Crystal  Space group  System  Method  Remark  Result  observed
SnSiGe2  Cm  Cm order with 44% unlike pairs  RPBE  -  density of states within about 0.4 eV of the Fermi energy 0.073 states/eV per atom  -
MoMnCS  P-6m2, No. 187  -  PW91  -  density of states within about 0.2 eV of the Fermi energy 0.844 states/eV per atom; degree of spin polarisation around E_F 6.64 %; largest atomic spin magnetic moment 2.239 μB  -
tungsten dioxide (WO2)  Pa-3, No. 205  -  PET-OMat-S (machine-learned potential)  -  G_VRH 71.16 GPa; Hill-averaged Young's modulus 195.8 GPa; C11 329.7 GPa; C12 228.6 GPa; C44 89.47 GPa; Poisson's ratio (Voigt–Reuss–Hill average) 0.376  -
Cu3Au-type Ir3Zr  -  -  vdW-DF-cx  -  density of states within about 0.2 eV of the Fermi energy 0.681 states/eV per atom; ⟨v_F⟩ 5.169 10⁵ m/s  -
beta-tridymite silica  -  +2.4% biaxial strain in the (0001) plane, other dimensions held  PBEsol  -  energy difference ΔE with respect to the unstrained lattice 20.04 meV per atom; average of the two in-plane principal stresses (tension taken as positive) 7.766 GPa  -
NiCoAl2  P4/mmm, No. 123  -  PBE  -  density ρ 5.962 g/cm3; ⟨d_NN⟩ 2.488 Å; lattice constant a 2.898 Å; average distance from the Al site to its 14 nearest neighbors 2.660 Å  -
Co  Fm-3m  -  PBE  -  density of states within about 0.2 eV of the Fermi energy 1.181 states/eV per atom; ⟨v_F⟩ 3.718 10⁵ m/s; degree of spin polarisation around E_F -73.50 %; G_VRH 101.5 GPa; Hill-averaged Young's modulus 261.8 GPa; C11 288.2 GPa  Young's modulus = 199.7 GPa (β (fcc), 298 K), C11 = 225 GPa (298 K); Co (P63/mmc): shear modulus = 80 GPa (298 K)
NbTa2N3  R32, No. 155  +1.6% biaxial strain in the (10-10) plane, other dimensions held  SevenNet-l3i5 (machine-learned potential)  without LO-TO splitting  ω_max(Γ) 536 cm⁻¹  -
WMoSe4  P-6m2, No. 187  -  PBE  doubtful: it includes the strain energy of another functional's geometry  ΔE_f -0.59 eV/atom  -
gallium arsenide (GaAs)  P6_3/mmc, No. 194  -  HSE06  -  computed band gap 0.00 eV  GaAs (zincblende, F-43m): band gap = 1.42 eV (300 K, spectroscopic ellipsometry)
TaRuO4  Cmmm, No. 65  -  PBE  -  average volume per atom 11.5 A^3/atom  -
SnSrS3  P6_3mc, No. 186  -  RPBE  doubtful: the gap is so narrow that the bands may be inverted  conduction-band effective mass 0.74 m0  -